First-principles data

As measured, PdCu3 (Pm-3m) has a volume of 12.56 Å³/atom (diffraction). When L12 PdCu3 (space group Pm-3m) is calculated with DFT-PBEsol, the mean atomic volume is 12 Å^3/atom.

We ran phonons at Γ and the response to a field (r2SCAN) on Hg3Zn4Se7 (space group #173) (temperature: 900, bands: hse06, carriers: electrons, doping: 19) and found that its relative permittivity ε_r (static, AMSET input) is 13.8 and its effective POP energy is 18 meV.

We ran DFT (r2SCAN) on MgHf2ZrN4 (space group #139) and found that its volumetric mass density is 9.65 g/cc, its decomposition energy ΔE_d (compound minus competing phases) is 18 meV per atom, its E_coh is 6.75 eV/atom and its DOS at E_F is 0.20 per eV per atom.

When LiBaV2Si4O12 (space group #12) is calculated with r2SCAN+U, the bulk elastic modulus is 113 GPa.